Computed values

NaMnPaSe4 (space group Imma) by r2SCAN+rVV10 => cell volume per atom 26 Å³ per atom
Na2MnZr2Te6 (space group C2/m) by r2SCAN+rVV10 => cell volume per atom 30 Å³ per atom
Ca2P2Se6 (space group R-3) by r2SCAN+rVV10 => cell volume per atom 27 Å³ per atom; vs experiment: Ca2P2Se6 (P21/c): volume 24.90 Å³/atom (diffraction)
K2NpHfO6 (space group Fm-3m) by DFT (r2SCAN) => cell volume per atom 14 Å³ per atom
RbIrTeO6 (space group P312) by DFT (r2SCAN) => cell volume per atom 17 Å³ per atom
Tl3MnCr3Se8 (space group R-3m) by DFT (r2SCAN) => cell volume per atom 25 Å³ per atom
ScHfFe4 (space group F-43m) by DFT (r2SCAN) => cell volume per atom 14 Å³ per atom
Y2Ni2Zn (space group Immm) by DFT (r2SCAN) => cell volume per atom 18 Å³ per atom
Rb2NaNi2F7 (space group I4/mmm) by r2SCAN+U => cell volume per atom 14 Å³ per atom
Ca2Ir2Zn3Ga (space group Cm) by DFT (r2SCAN) => cell volume per atom 19 Å³ per atom
Li3PmSc2S6 (space group C2/m) by DFT (r2SCAN) => cell volume per atom 19 Å³ per atom
LaMg3As3 (space group Pnma) by DFT (r2SCAN) => cell volume per atom 24 Å³ per atom
CaMo2O4 (space group Cmcm) by r2SCAN+U => cell volume per atom 12 Å³ per atom
Ba3Sr7 (space group Amm2) by DFT (r2SCAN) => cell volume per atom 59 Å³ per atom
KP4N7 (space group Pmn21) by DFT (r2SCAN) => cell volume per atom 12 Å³ per atom
Mg3Pd4Al2 (space group P-3m1) by DFT (r2SCAN) => cell volume per atom 15 Å³ per atom
V2Te3 (space group R-3c) by DFT (r2SCAN) => cell volume per atom 25 Å³ per atom
Y6Mg23Si (space group Fm-3m) by DFT (r2SCAN) => cell volume per atom 24 Å³ per atom
Ca2Pt4CuGe3 (space group P-4m2) by DFT (r2SCAN) => cell volume per atom 18 Å³ per atom
TbAl3Cl12 (space group P3_112) by r2SCAN+rVV10 => cell volume per atom 30 Å³ per atom
YMg2Pd9 (space group P4/mmm) by DFT (r2SCAN) => cell volume per atom 16 Å³ per atom
GeSi (space group P-6m2) by DFT (r2SCAN) => cell volume per atom 21 Å³ per atom
CaSc4O6 (space group Cmcm) by DFT (r2SCAN) => cell volume per atom 12 Å³ per atom
Ba6ON2F3 (space group C2/m) by DFT (r2SCAN) => cell volume per atom 22 Å³ per atom